Calculated properties

Crystal  Space group  System  Method  Remark  Calculated Eg [eV]  measured
orthorhombic AgPbI3  Cmc2_1, No. 36  -  r²SCAN+D3(BJ)  -  2.63  -
rhombohedral AuGaS2  R-3m, No. 166  -  r²SCAN  -  0.98  -
RaFAt  P4/nmm  -  HISS  -  4.38  -
Hf2NbAl  Cmcm  (010) surface, 14.8 Å film  GGA-PBEsol  -  0.00  -
BaSr3Zn2  P4mm  (110) surface, 5.5 Å film  HSE  -  0.00  -
orthorhombic copper zinc germanium sulfide (Cu2ZnGeS4)  Fmm2, No. 42  -  GGA-PBEsol  -  0.39  Cu2ZnGeS4 (orthorhombic, Pmn21): band gap = 2.0 eV
rhombohedral Sc4Pt3Ga  R-3m, No. 166  -  WC  -  0.00  -
monoclinic Hg3Se2Te  Cc, No. 9  -  r²SCAN  -  0.00  -
VRh2  Pnma  (100) surface, 10.3 Å film  HSE  -  0.00  -
CsCl-type PdCu  -  -  r²SCAN  -  0.00  band gap = 0 eV (metallic, no gap)
monoclinic SrHBr2  Pm, No. 6  -  DD-PBE0  -  6.89  -
orthorhombic KLiCu2Cl4(001) slab  I222, No. 23  12.0 Å film  GGA-PBEsol  -  2.34  -
cubic NaCrF6  Fm-3m, No. 225  -  LDA  -  0.00  -
monoclinic In2AlP3(010) slab  Cm, No. 8  12.2 Å film  HSE12  -  2.08  -
tetragonal Pd2Ge  I4/mmm, No. 139  -  r²SCAN  -  0.00  -
TaPt2  -  (001) slab, about 8 Å thick ({11-20} on the underlying hexagonal axes)  WC  -  0.00  -
RuAl8  -  (100) slab, about 13 Å thick ({110} on the underlying cubic axes)  HISS  -  0.00  -
orthorhombic WSSe  Pnma, No. 62  -  rMS-RPBEl  -  1.17  WSSe (P3m1): optical gap = 1.9 eV (film, 1 layer, 0 K, photoluminescence)
Sc3HfCu2  P4mm  (110) surface, 6.7 Å film  r²SCAN  -  0.00  -
trigonal RbHgTlCl6(11-20) slab  P312, No. 149  3.4 Å film  HISS  -  4.72  -
InP  P42/mnm  (001) surface, 10.4 Å film  HISS  -  1.72  bulk InP (phase not stated): band gap = 1.35 eV (direct, approximate)
tetragonal Cu2CdSiS4(100) slab  I-42m, No. 121  10.8 Å film  r²SCAN+SOC  -  1.01  bulk Cu2CdSiS4 (orthorhombic, Pmn21): band gap = 2.45 eV
monoclinic K2MgZrS4  P2/m, No. 10  -  PBEsol0  -  2.77  -
Zn2WMoN4  P-6m2  (11-20) surface, 7.2 Å film  HISS  doubtful: the run may have ended in a false, metastable or unconverged electronic or spin state  0.00  -